Compound	Space group	System	Functional	Remark	Result	observed
anatase-type tin(IV) oxide	-	-	MACE-MPA-0 (machine-learned potential)	-	atomic volume 14.1 Å^3/atom	SnO2 (P42/mnm): volume 11.92 Å³/atom (diffraction)
MoS2	-	sheet, +0.8% uniaxial strain in its plane, at right angles to a shortest lattice vector	non-SCC DFTB+LJ (tight binding)	without LO-TO splitting	ω_max(Γ) 725 cm-1	-
LiVO2	R3m	-	PBE	doubtful	density 4.285 g/cm3; mean nearest-neighbor separation 2.028 angstrom; a-axis lattice constant 2.780 angstrom; lattice parameter c 15.61 angstrom; mean distance between the vanadium site and the 6 closest atoms 2.013 angstrom	LiVO2 (R-3m): density 4.4 g/cm³
Cr1 In2 O5	Cmcm	-	PBE+U	-	total magnetic moment per atom 0.25 Bohr magnetons per atom	-
Al4 Ni3 Pt1	P4/mmm	ε_biax = +1.6% in the (001) plane	PBEsol	doubtful: it includes the strain energy of another functional's geometry	E_strain 3.601 meV per atom	-
Ge1 O4 Si1	P4̄2₁m	ε_biax = -1% in the (001) plane	PBEsol	-	(001) out-of-plane strain 0.595 %	-
Al2 Co1 Rh1	Fm3̄m	-	SevenNet-0 (machine-learned potential)	-	longitudinal wave velocity of the polycrystalline aggregate 5.918 km s⁻¹; speed of sound (shear waves, polycrystal) 2.484 km s⁻¹; Debye temperature derived from elastic moduli 358.3 K	-
Hf1 Nb3 O8	R3̄m	-	MACE-MPA-0 (machine-learned potential)	-	bulk elastic modulus 280 GPa	-
Co2 Ni1 Si6	C2/c	-	PBEsol	-	DOS near EF (about ±0.4 eV) 0.233 states/eV per atom; energy relative to the Immm ordering -0.030 meV per atom	-
L10 NiCu	P4/mmm	-	LDA (VWN)	doubtful	DOS near EF (about ±0.2 eV) 1.122 states/eV per atom	-
Si3GeO8	C2	-	PBEsol	-	electron effective mass 0.60 m0	-
In1 N4 Sc2 Y1	R3m	-	revPBE	-	computed minimum vertical band gap 1.588 eV	-